Computed values

Ru<sub>2</sub>Co<sub>2</sub>NiSi<sub>10</sub> (space group Cm), (001) plane strained biaxially by +3% | DFT-PBEsol | density of states within about 0.4 eV of the Fermi level: 0.377 states/eV per atom | energy relative to the unstrained cell: 11.32 meV/atom | mean in-plane stress, positive in tension: 4.701 GPa
lanthanum oxide (space group Pnma) | PBE+D3(BJ) | computed band gap: 2.50 eV [measured: La2O3 (P-3m1): band gap 5.4 eV (single crystal, optical absorption edge)]
ordered Mg<sub>0.5</sub>Zn<sub>0.5</sub>O (space group P4/mmm), -4.5% [100] uniaxial strain | rigid-ion Morse (force field) | energy relative to the unstrained cell: 17.77 meV/atom | uniaxial stress, positive in tension: -14.03 GPa
delafossite copper indium oxide, (11-20) plane strained biaxially by +1.6% | DFT-PBEsol (remark: without LO-TO splitting) | highest zone-center phonon frequency: 628 cm⁻¹ [measured: unstrained CuInO2 (3-layer polytype, R-3m): highest zone-centre phonon 678 cm⁻¹ (powder, Raman)]
ordered MnS<sub>0.5</sub>Se<sub>0.5</sub> (space group R-3m), spins antiparallel between neighbouring (10-10) planes | DFT (r2SCAN) | largest spin moment on one atom: 4.353 μB
BaMoP2O8 (space group C2/m), -0.8% biaxial strain in the (001) plane | DFT-PBE | net magnetic moment: 0.17 μB per atom
lithium bismuthate (space group R-3c), -3% biaxial strain in (0001), no Poisson relaxation | DFT-PBEsol | mean distance to the nearest neighbour: 1.879 Å | shortest distance from Li to its first shell of neighbours: 1.829 Å | longest distance from Li to its first shell of neighbours: 1.829 Å
ordered Cd<sub>0.5</sub>Hg<sub>0.5</sub>S (space group P3m1), -2% [0001] uniaxial strain | HSE06@PBE | computed smallest direct gap: 1.176 eV
VW<sub>2</sub>S<sub>3</sub>Se<sub>3</sub>, isolated sheet | DFT (r2SCAN) | largest spin moment on one atom: 0.702 μB
magnesium oxide | MACE-MPA-0 (machine-learned potential) | volume: 9.6 Å³ per atom [measured: volume 9.34 Å³/atom (300 K, diffraction)]
Pb2SnTiO6 (space group R3m) | DFT (LDA) | mean electron effective mass: 0.80 electron masses
Ge<sub>2</sub>BiSbTe<sub>5</sub> (space group P1), P1 chemical order, 44% hetero-pairs | DFT-PBEsol | energy relative to the Cm order: -3.148 meV/atom
Ga<sub>5</sub>AlN<sub>6</sub> (space group R3), -2.4% biaxial strain in (0001), no Poisson relaxation | DFT (r2SCAN) | hole mass (harmonic mean over directions): 0.567 m_e | mean in-plane stress, positive in tension: -13.36 GPa
ordered Nb<sub>0.8</sub>Ta<sub>0.2</sub>N (space group R-3m) | PET-OMat-S (machine-learned potential) | elastic constant C44: 148.3 GPa
Ag<sub>2</sub>Hg (space group P-6m2) | DFT (r2SCAN) (remark: doubtful) | mean Fermi velocity: 12.57 10⁵ m/s
Cu<sub>3</sub>Se<sub>2</sub>Te (space group P3m1), +3% biaxial strain in (0001), no Poisson relaxation | DFT-PBEsol | mean distance to the nearest neighbour: 2.461 Å | shortest distance from Te to its first shell of neighbours: 2.538 Å | longest distance from Te to its first shell of neighbours: 2.649 Å
SRO (space group Pm-3m), fixed SrFeO<sub>3</sub> cell | DFT-PBEsol | spin polarisation near the Fermi level: 7.50 % | largest spin moment on one atom: 0.582 μB [measured: unstrained SrRuO3 (perovskite, Pnma): ordered moment 1.4 μB (for Ru, neutron diffraction)]
Mg2Zn3S4Se (space group R3m), +4.5% biaxial strain in the (0001) plane, other dimensions held | DFT-PBE | computed band gap: 1.54 eV
c-hafnium oxide | PW91 (remark: doubtful: it includes the strain energy of another functional's geometry) | formation energy: -3.55 eV per atom [measured: HfO2 (P21/c): formation enthalpy -1145 kJ/mol (298 K, Barin thermochemical tables)]
L12 TiPd<sub>3</sub> | WC | volume: 14.6 Å³ per atom [measured: volume 13.94 Å³/atom (diffraction)]
antifluorite lithium telluride | vdW-DF-C09 (remark: without LO-TO splitting) | highest zone-center phonon frequency: 319 cm⁻¹
Ga3NPAs (space group P3m1) | SevenNet-l3i5 (machine-learned potential) | volume: 18.6 Å³ per atom
platinum silicide (space group Fm-3m) | DFT (r2SCAN) | volume: 15.8 Å³ per atom [measured: PtSi (Pnma): volume 14.95 Å³/atom (diffraction)]
ordered MoS<sub>1.5</sub>Se<sub>0.5</sub>, isolated sheet, uniaxial strain of +1.5% parallel to the shortest primitive vector, no Poisson relaxation | Stillinger-Weber (force field) | energy relative to the unstrained cell: 2.046 meV/atom | uniaxial stress, positive in tension: 1.482 N/m
tin dioxide (space group P4<sub>2</sub>/nmc) | PBEsol+U | volume: 11.4 Å³ per atom [measured: SnO2 (P42/mnm): volume 11.92 Å³/atom (diffraction)]
SnMoS<sub>3</sub>Se (space group P3m1) | r2SCAN+rVV10 | density of states within about 0.2 eV of the Fermi level: 0.261 states/eV per atom
MgZn<sub>2</sub>O<sub>3</sub> (space group Cmc2<sub>1</sub>), -3% uniaxial deformation along [010], cell otherwise fixed | DFT-PBEsol | mean electron effective mass: 0.23 electron masses
Ag2Cu3InSn2 (space group Pm), at 4.5 GPa | WC | computed band gap: 0.00 eV
ordered Si<sub>0.25</sub>Ge<sub>0.75</sub> (space group P-4m2), +3.6% biaxial strain in (001), no Poisson relaxation | DFT-PBEsol (remark: without LO-TO splitting) | highest zone-center phonon frequency: 363 cm⁻¹
Co<sub>2</sub>FeAl (space group Cmmm), Cmmm chemical order, 67% hetero-pairs | DFT (LDA) (remark: doubtful: it includes the strain energy of another functional's geometry) | energy relative to the Cmmm order with 50% unlike pairs: -17.08 meV/atom
PbSn (space group R-3m) | DFT (LDA) (remark: doubtful) | energy relative to the F222 structure: -19.03 meV/atom
PtSn<sub>4</sub> (space group P4/nbm) | DFT-PBEsol (remark: doubtful) | density of states within about 0.2 eV of the Fermi level: 0.429 states/eV per atom